Crystal; Symmetry; System; Theory; Result; experiment
YTaN₂O; Pmc2₁, #26; (110) facet, 6.3 Å thick; TASK; calculated Eg 3.08 eV; bulk YTaN2O (alloy, Pnma): band gap 2.1 eV (diffuse reflectance)
MgAlGaSnAs4; I-4; -; r²SCAN; average electron effective mass 0.09 m_0; -